DFT results

When PbCu2O2 (C2/c) is calculated with AM05, the volume is 15 Å³ per atom. As measured, it has a volume of 15.08 Å³/atom (diffraction).
We ran r2SCAN, at 300 K with vibrations on zinc-blende AlP (F-43m) and found that its volume is 21 Å³ per atom.